Computed values

LaMg3As3 (R3m, no. 160) by r2SCAN+rVV10 => V/N 23.5 Å³/atom
Ca2Fe2Si2N (C2/m) by DFT (r2SCAN) => V/N 16.1 Å³/atom
LiMn3Cr2O8 (P1, no. 1) by r2SCAN+U => V/N 10.5 Å³/atom
CaMn4O5 (I4/m, no. 87) by r2SCAN+U => V/N 11.5 Å³/atom
Ta3VC3 (R3m, no. 160) by r2SCAN+rVV10 => V/N 11.6 Å³/atom
polar LiOsO3 by DFT (PBE) => V/N 10.0 Å³/atom
LiLaSbAs (P4/nmm, no. 129) by DFT (PBE) => V/N 24.1 Å³/atom
Rb2Y2FeO5 (P1, no. 1) by r2SCAN+U => V/N 16.1 Å³/atom
TlICl4 (P-1, no. 2) by DFT (r2SCAN) => V/N 40.2 Å³/atom
TlZnCl4 (P-3, no. 147) by rev-vdW-DF2 => V/N 26.1 Å³/atom
CsAlI4 (P212121) by DFT (r2SCAN) => V/N 51.6 Å³/atom
InCrO3 (R3c) by r2SCAN+U+rVV10 => V/N 10.9 Å³/atom
MgCuAs (P-62m, no. 189) by DFT (r2SCAN) => V/N 16.1 Å³/atom; vs experimental value: MgCuAs (P4/nmm): volume 16.31 Å³/atom (diffraction)
dwornikite (NiSO4·H2O) by r2SCAN+rVV10 => V/N 9.3 Å³/atom; vs experimental value: volume 9.53 Å³/atom (diffraction)
TaNbMoB6 (P-6m2, no. 187) by DFT (r2SCAN) => V/N 9.1 Å³/atom
K2CuMnF6 (Cmc21) by r2SCAN+U => V/N 13.8 Å³/atom
Sc3NiSi6 (Immm, no. 71), treated as non-magnetic by DFT (r2SCAN) => V/N 16.2 Å³/atom
CuTaS3 (Pnma, no. 62) by DFT (PBE) => V/N 20.3 Å³/atom; vs experimental value: volume 19.80 Å³/atom (diffraction)
K2FeAuBr6 (P-1) by r2SCAN+rVV10 => V/N 28.9 Å³/atom
Sr2MnO3F (P4/nmm, no. 129) by DFT (r2SCAN) => V/N 13.7 Å³/atom
LaY2H4 (R-3m, no. 166) by DFT (r2SCAN) => V/N 15.8 Å³/atom
LiNiGe (F-43m, no. 216) by DFT (r2SCAN) => V/N 14.2 Å³/atom
KAuO2 (Pmmm, no. 47) by DFT (r2SCAN) => V/N 16.0 Å³/atom; vs experimental value: volume 15.75 Å³/atom (diffraction)
K2NaFeO2 (Ama2, no. 40) by DFT (r2SCAN) => V/N 20.1 Å³/atom